Simulation summary

## HgZnSeTe (space group R3m), ε_[11-20] = +1%, uniaxial
DFT-PBE results
volume per atom: 30.1 Å^3/atom

## InGaP2 (space group P3m1), (0001) in-plane biaxial strain of -3%
DFT-PBEsol results
volume per atom: 21.7 Å^3/atom

## ZrAlN (space group P31m)
MACE-MPA-0 (machine-learned potential) results
volume per atom: 13.4 Å^3/atom

## Sc3Ga2N5 (space group Immm), on the lattice of Sc3In2N5
DFT-PBEsol results
nearest-neighbor distance averaged over all atoms: 2.235 Å
average distance from the Ga site to its 6 nearest neighbors: 2.241 Å

## SnSi7C8 (space group P3m1)
r2SCAN+D3(BJ) results
calculated band gap: 1.19 eV

## Sn3SeTe2 (space group P-3m1), (0001) in-plane biaxial strain of -0.75%
PET-OMAD-S (machine-learned potential) results
volume per atom: 29.2 Å^3/atom

## 2H-GaP
DFT-PBE results
volume per atom: 21.3 Å^3/atom
observed: GaP (F-43m): volume = 20.24 Å³/atom (diffraction)

## BaSrTi2O6 (space group Fm-3m), (001) in-plane biaxial strain of +0.75%
DFT-r2SCAN results
strain energy: 1.390 meV/atom
avg. in-plane stress (+ = tension): 2.661 GPa